{"formula": "Pt4In", "sg": "Imma, No. 74", "xc": "LDA", "remark": "doubtful: it includes the strain energy of another functional's geometry", "formation energy [eV/atom]": -0.23}
{"formula": "KFeO3", "sg": "Pm-3m, No. 221", "xc": "LAK", "calculated band gap [eV]": 0.00}
{"formula": "SnSi7C2Ge6", "sg": "R3m, No. 160", "xc": "r²SCAN", "lattice constant a [Å]": 3.785, "lattice constant c [Å]": 74.36, "density [g/cm³]": 4.186, "mean distance to the nearest neighbour [Å]": 2.225, "shortest distance from Ge to its first shell of neighbours [Å]": 2.344, "longest distance from Ge to its first shell of neighbours [Å]": 2.642}
{"formula": "Ar", "sg": "R-3m, No. 166", "xc": "PET-OMAD-S+D3(BJ) (machine-learned potential)", "shear modulus (Hill average) [GPa]": 1.92, "Young's modulus (Hill average) [GPa]": 4.22, "energy relative to the fcc structure [meV/atom]": 0.82, "Poisson's ratio (Hill average)": 0.100, "lab value": "Ar (solid, Fm-3m): shear modulus = 1 GPa (76.8 K, Hill average of single-crystal elastic constants), Young's modulus = 3.5 GPa (0 K), Poisson's ratio = 0.261 (76.8 K, Hill average of single-crystal elastic constants)"}
{"formula": "B7NAs6", "sg": "I-4m2, No. 119", "xc": "PET-OMat-S (machine-learned potential)", "volume [Å³/atom]": 12.7}
{"formula": "Ti4Si3O", "sg": "Cmmm, No. 65", "xc": "HSE", "density of states within about 0.2 eV of the Fermi level [states/eV per atom]": 0.422, "shear modulus (Hill average) [GPa]": 46.83, "Young's modulus (Hill average) [GPa]": 124.2, "Poisson's ratio (Hill average)": 0.326, "longitudinal speed of sound in a polycrystal [km/s]": 6.628, "transverse speed of sound in a polycrystal [km/s]": 3.367}
{"formula": "Rb3NbO4", "sg": "I-42m", "case": "+3% biaxial strain in the (100) plane", "xc": "DD-r2SCANH", "calculated band gap [eV]": 6.68}
{"formula": "Ti3MoC3N", "sg": "R3m", "case": "-1.5% biaxial strain in the (10-10) plane", "xc": "r²SCAN", "density of states within about 0.2 eV of the Fermi level [states/eV per atom]": 0.356, "energy relative to the unstrained cell [meV/atom]": 9.188, "mean in-plane stress, positive in tension [GPa]": -10.04}
{"formula": "MoSn2O6", "sg": "P4_2/mnm, No. 136", "xc": "GGA-PBEsol", "remark": "doubtful", "formation energy [eV/atom]": -1.77}
{"formula": "VCoSi", "sg": "Pnma, No. 62", "case": "+1% (010) biaxial strain", "xc": "r²SCAN", "longest distance from Si to its first shell of neighbours [Å]": 2.533, "strain normal to the (010) plane [%]": -1.058}
{"formula": "Ca4P2BrCl", "sg": "I-4, No. 82", "xc": "vdW-DF2", "remark": "doubtful: it includes the strain energy of another functional's geometry", "formation energy [eV/atom]": -1.61}
{"formula": "TaV2MoO6", "sg": "R3, No. 146", "case": "+0.8% (0001) biaxial strain", "xc": "GGA-PBEsol", "remark": "doubtful", "density of states within about 0.2 eV of the Fermi level [states/eV per atom]": 0.402, "spin polarisation near the Fermi level [%]": 72.25, "energy relative to the unstrained cell [meV/atom]": 1.153, "mean in-plane stress, positive in tension [GPa]": 2.135}
{"formula": "TiPtSn2S8", "sg": "P2/m", "xc": "BEEF-vdW", "remark": "doubtful: it includes the strain energy of another functional's geometry", "formation energy [eV/atom]": -0.59}
{"formula": "GaAlSe2", "sg": "P-6m2, No. 187", "case": "-1% (0001) biaxial strain", "xc": "HSE06+D3", "calculated band gap [eV]": 2.04}
{"formula": "LiHfIrGe", "sg": "F-43m, No. 216", "xc": "r²SCAN", "elastic constant C44 [GPa]": 108.9, "Poisson's ratio (Hill average)": 0.302, "longitudinal speed of sound in a polycrystal [km/s]": 4.647, "transverse speed of sound in a polycrystal [km/s]": 2.475, "elastic Debye temperature [K]": 333.4}
{"formula": "Hf4Cu3", "sg": "I4/mmm, No. 139", "xc": "PET-OMAD-S (machine-learned potential)", "remark": "without LO-TO splitting", "highest zone-center phonon [cm-1]": 178}
{"formula": "urea (CH4N2O)", "sg": "P-421m", "case": "at 2 GPa", "xc": "LDA", "volume [Å³/atom]": 7.5, "lab value": "CH4N2O (P-421m) at ambient pressure: volume = 9.11 Å³/atom (293 K, diffraction)"}
{"formula": "AgCuInGaSe4", "sg": "I-4, No. 82", "case": "+2% (100) biaxial strain", "xc": "HSE", "calculated band gap [eV]": 1.04}
{"formula": "Be3HgZn3S7", "sg": "R3m, No. 160", "xc": "GGA-PBEsol", "hole mass (harmonic mean over directions) [m_e]": 0.723}
{"formula": "GaBiTa2O8", "sg": "Cm, No. 8", "xc": "HSE", "mean distance from the Bi site to its 6 nearest neighbours [Å]": 2.394}
{"formula": "Mo2FePt9", "sg": "P4/mmm, No. 123", "xc": "r²SCAN", "bulk modulus [GPa]": 260}
{"formula": "PdNiCuSn", "sg": "Pmmm", "xc": "r²SCAN", "remark": "without LO-TO splitting", "highest zone-center phonon [cm-1]": 226}
{"formula": "CaPdCu", "sg": "Imma, No. 74", "xc": "HISS", "density of states within about 0.2 eV of the Fermi level [states/eV per atom]": 0.239}
{"formula": "Mg4Ta2Pd3Ir3", "sg": "P4/mmm, No. 123", "xc": "HSE", "formation energy [eV/atom]": -0.61}
{"formula": "layered LiTiS2", "sg": "P-3m1, No. 164", "xc": "optB88-vdW", "density of states within about 0.4 eV of the Fermi level [states/eV per atom]": 0.478}
{"formula": "In2Al5As4P3", "sg": "R3m", "xc": "PBE0-1/3", "calculated band gap [eV]": 2.62}
{"formula": "MnTiF6", "sg": "Fm-3m", "xc": "RS-DDH", "largest spin moment on one atom [μB]": 4.655}
{"formula": "TiLi", "sg": "P4/nmm", "xc": "r²SCAN", "volume [Å³/atom]": 18.5}
{"formula": "Mn2IrCo2PtAl2", "sg": "P-4m2, No. 115", "xc": "PBEsol+DMFT", "largest lasting moment of a d shell in the paramagnet [μB]": 3.630, "largest instantaneous moment of a d shell [μB]": 3.781}
{"formula": "Mn5Ta", "sg": "P-62m, No. 189", "xc": "r2SCAN+rVV10", "magnetic moment [μB/atom]": 2.90}
{"formula": "Hf5ZrZn2O2", "sg": "Amm2", "case": "at 16 GPa", "xc": "HSE", "volume [Å³/atom]": 15.1}
{"formula": "RbCrVCl6", "sg": "P-31c, No. 163", "xc": "HSE", "volume [Å³/atom]": 28.6}